How well do first-principles methods describe TbPtGe2 (Immm)?

### Volume
| source | value | notes |
|---|---|---|
| DFT-PBE | 19.75 Å³/atom | calculated |
| DFT-r2SCAN | 19.34 Å³/atom | calculated |
| experiment | 19.27 Å³/atom | diffraction |